Computed values

In experiments on TaS3 (C2/m), the volume is 19.46 Å³/atom (293 K, diffraction). Calculations on TaS3 (P21/m) with r2SCAN+rVV10 yield a volume per atom of 18.1 Å^3/atom.
With DFT-r2SCAN, we obtain for B2 NiAl (Pm-3m) a line resistivity at 8 nm linewidth and 300 K (square cross-section, r2SCAN) of 15.1 micro-ohm cm and an electron thermal conductivity k_e at T = 300 K of 134 W/(m K).
With DFT-PBEsol, we obtain for the Ca-Mg compound Ca₂Mg₁₇ (R-3m) an E_form of -0.02 eV atom⁻¹.
With DFT-HSE06, we obtain for the lithium calcium lutetium selenide LiCa₂LuSe₄ (Cmmm) a calculated smallest direct band-gap energy E_g,dir of 2.78 eV.
Calculations on the calcium titanium nitride CaTi₂N₃ (Pmmn) with DFT-r2SCAN yield an E_form of -1.63 eV atom⁻¹.
Calculations on Ni₂Hf₂SeS₃ (P3m1) (temperature: 600) with a constant relaxation time in r2SCAN with spin-orbit coupling yield a Seebeck coefficient S at 600 K and zero doping of 62 uV/K.
With phonons alone in r2SCAN, at 300 K, we obtain for AlB2-type MgB₂ (P6/mmm) a r2SCAN electron mean free path at 300 K of 18.4 nm.
Calculations on Lu(SeO3)F (P21/m) with DFT-r2SCAN yield an E_form of -2.54 eV atom⁻¹.
Calculations on the Nb-Hg compound Nb₄Hg (I4/mmm) with r2SCAN+rVV10 yield a volume per atom of 18.3 Å^3/atom.
With r2SCAN, from the optical spectrum, we obtain for the rhodium boride Rh₂B (Pnma) a Drude plasma frequency of 3.28 eV.
Calculations on the barium calcium iodide Ba₂CaI₆ (Immm) with r2SCAN+rVV10 yield a calculated smallest direct band-gap energy E_g,dir of 3.46 eV.
Experiment gives Ta2O5 (phase not stated) a band gap of 4.2 eV (300 K). With DFT-r2SCAN, we obtain for Ta2O5 (P-1) a calculated VBM–CBM gap of 3.67 eV.
Calculations on the barium aluminum silicide Ba₂AlSi₃ (P3m1) with DFT-r2SCAN yield a calculated VBM–CBM gap of 0.00 eV.
With G0W0 from r2SCAN, we obtain for the mercury zinc sulfide HgZn₂S₃ (Imm2) a lowest direct r2SCAN+G0W0 bandgap of 2.22 eV and an E_g,dir − E_g (G0W0 on r2SCAN) of 0.00 eV.
With DFT-r2SCAN, we obtain for the Zr-Rh-Cu compound Zr₄RhCu (P4/nbm) a volume per atom of 19.2 Å^3/atom.
With r2SCAN+rVV10, we obtain for InSeCl (Pmn2₁) a calculated smallest direct band-gap energy E_g,dir of 2.23 eV.